Q: What does DFT-HSE06 give for monoclinic ZrEuSiO5 in C2/c, No. 15?
A: The calculated least direct gap is 2.21 eV.

Task: estimate the DFT-HSE06 result for monoclinic CdBiTe2Br in C2/m, No. 12.
Answer: calculated least direct gap 1.48 eV

Q: What does DFT-HSE06 give for Li2Al2SeS3 in Pc?
A: The calculated least direct gap is 5.02 eV.

Task: estimate the DFT-HSE06 result for monoclinic GaBiO3 in Cm, No. 8.
Answer: calculated least direct gap 4.00 eV

Task: estimate the DFT-r2SCAN result for trigonal MgS in P3m1, No. 156.
Answer: calculated least direct gap 2.82 eV

Q: What does r2SCAN+U+rVV10 give for rhombohedral CrNiF6 in R-3, No. 148?
A: The calculated least direct gap is 1.11 eV.

Q: What does r2SCAN+U give for tetragonal Mn4CdO5 in I-4, No. 82?
A: The calculated least direct gap is 0.45 eV.

Task: estimate the DFT-HSE06 result for hexagonal SrLiP in P63/mmc, No. 194.
Answer: calculated least direct gap 2.17 eV

Task: estimate the DFT-r2SCAN result for hexagonal MnSrO2 in P63mc, No. 186.
Answer: calculated least direct gap 1.85 eV

Q: What does DFT-HSE06 give for rhombohedral YLa3Se6 in R-3c, No. 167?
A: The calculated least direct gap is 2.03 eV.

Q: What does r2SCAN+U give for delafossite CrCuO2?
A: The calculated least direct gap is 2.24 eV.
Measurements on CrCuO2 (R-3m) find a smallest direct gap of 3.24 eV (powder, 295 K, diffuse reflectance).

Q: What does r2SCAN+rVV10 give for orthorhombic K6Po2Te in Immm, No. 71?
A: The calculated least direct gap is 2.11 eV.

Q: What does DFT-HSE06 give for trigonal Th2PbO4F2 in P-3m1, No. 164?
A: The calculated least direct gap is 5.55 eV.

Q: What does DFT-HSE06 give for hexagonal Zn3Na2RbAs3 in P63/mcm, No. 193?
A: The calculated least direct gap is 1.04 eV.

Q: What does DFT-HSE06 give for rhombohedral LaNaSe2 in R-3m, No. 166?
A: The calculated least direct gap is 3.46 eV.

Q: What does DFT-HSE06 give for monoclinic ordered K0.5Na0.5CuO2 in P21/m, No. 11?
A: The calculated least direct gap is 3.08 eV.